optB88-vdW gives a sheet of GeSb2Se2Te2 (remark: doubtful) an E_vac − E_VBM of 6.1 eV. PBE predicts that an isolated sheet of HfSSe (P3m1) (5 monolayers) has an E_vac − E_VBM of 5.7 eV. PBEsol predicts that a chalcopyrite CGSe(110) slab (film thickness 7.9 Å) has an E_vac − E_VBM of 5.2 eV. PBE predicts that a beta-tritin tetranitride(0001) slab (P63/m) (film thickness 3.5 Å) has an E_vac − E_VBM of 6.1 eV. Experimentally, Sn3N4 (Fd-3m) has an ionisation energy of 5.9 eV (film). HSEsol gives the (110) surface of zinc-blende InSb (F-43m) (7.0 Å film) an E_vac − E_VBM of 5.0 eV. When it is measured, the ionisation energy is 4.77 eV (single crystal, (110) face, photoelectric threshold). PBEsol+D3(BJ) gives an isolated sheet of ordered InSe0.5S0.5 (Cm) (number of layers: 1) an E_vac − E_VBM of 5.5 eV. LDA gives an ordered In0.5Al0.5Sb(11-20) slab (P3m1) (film thickness 6.7 Å) an E_vac − E_VBM of 5.1 eV. LDA predicts that an ordered Cd0.5Zn0.5Se(010) slab (Pmc21) (film thickness 14.4 Å) has an E_vac − E_VBM of 5.6 eV. PBE+D3(BJ) predicts that a sheet of HfZr3Se8 (P-3m1) (3 layers) has an E_vac − E_VBM of 5.5 eV. PBEsol predicts that a (010) film of CdAs (about 8 Å thick) has an E_vac − E_VBM of 4.6 eV. LDA gives a (11-20)-oriented surface of scandium orthoaluminate (ScAlO3) (R3c) (film thickness 5.1 Å) an E_vac − E_VBM of 6.8 eV. PBEsol+D3(BJ) predicts that an α-elemental tin(110) slab (Fd-3m) (7.0 Å thick hydrogen-passivated film) has an E_vac − E_VBM of 4.6 eV. optB86b-vdW predicts that an isolated sheet of ordered GeS0.5Se0.5 (Pmc21) (number of layers: 1) has an E_vac − E_VBM of 4.9 eV. In the lab, GeS0.5Se0.5 (alloy, Pnma) shows an ionisation energy of 5.6 eV (XPS). PBE gives a (111)-oriented surface of diamond (carbon) (4.1 Å thick hydrogen-passivated film) an E_vac − E_VBM of 4.1 eV. PBEsol predicts that a (001)-oriented surface of titanium(IV) oxide(B) (film thickness 6.3 Å) has an E_vac − E_VBM of 7.1 eV. As measured, TiO2 (P42/mnm) has an ionisation energy of 7.36 eV (single crystal, (001) face, photoelectron spectroscopy). optB88-vdW gives an isolated sheet of ordered Hf0.5Zr0.5S2 (P2/m) (number of layers: 1) an E_vac − E_VBM of 6.8 eV. PBEsol gives the (010) surface of CdHg4ZnSe6 (Cm) (19.2 Å film) an E_vac − E_VBM of 5.4 eV. PBEsol gives a Ge2Si(001) slab (C2/c) (9.7 Å thick hydrogen-passivated film) an E_vac − E_VBM of 4.6 eV. PBE predicts that an ordered Mg0.5Zn0.5O(11-20) slab (P3m1) (film thickness 6.6 Å) has an E_vac − E_VBM of 5.8 eV. PBE gives a (100)-oriented surface of sodium bismuth disulfide (NaBiS2) (Fdd2) (film thickness 8.1 Å) an E_vac − E_VBM of 4.9 eV. PBEsol predicts that a KLaHf2O6(100) slab (Imm2) (film thickness 5.9 Å) has an E_vac − E_VBM of 5.2 eV. PBE+D3(BJ) predicts that an isolated sheet of WSTe (P-3m1) (5 monolayers) (remark: doubtful) has an E_vac − E_VBM of 5.0 eV. PBE gives the (10-10) surface of InScO3 (P63/mmc) (12.0 Å film) an E_vac − E_VBM of 5.4 eV. PBEsol predicts that a RbNaTiF6(110) slab (F-43m) (film thickness 12.0 Å) has an E_vac − E_VBM of 8.3 eV. PBE predicts that a beta-cristobalite silicon(IV) oxide(110) slab (I-42d) (film thickness 8.8 Å) has an E_vac − E_VBM of 8.2 eV. Experiment gives SiO2 (amorphous) an ionisation energy of 9.4 eV. PBE+D4 predicts that a (101)-oriented surface of bismuth oxyselenide (Bi2O2Se) (I4/mmm) (film thickness 11.1 Å) has an E_vac − E_VBM of 4.5 eV. In experiments on Bi2O2Se (I4/mmm), the ionisation energy is 5.1 eV (n-type, valence band level). HSE06 gives a monoclinic hafnium(IV) oxide(001) slab (P21/c) (film thickness 5.2 Å) an E_vac − E_VBM of 8.2 eV. LDA gives the (11-20) surface of NaKCl2 (R-3m) (10.6 Å film) an E_vac − E_VBM of 6.2 eV. LDA gives the (010) surface of TiSiO4 (Cmmm) (6.2 Å film) an E_vac − E_VBM of 8.0 eV. PBE gives an ordered AlP0.5As0.5(110) slab (Pmn21) (film thickness 13.6 Å) an E_vac − E_VBM of 5.3 eV. revPBE gives an isolated sheet of As3SbSe3Te3 (remark: doubtful) an E_vac − E_VBM of 5.2 eV. PBEsol gives the (110) surface of ScAlN2 (P4/mmm) (6.4 Å film) an E_vac − E_VBM of 3.6 eV.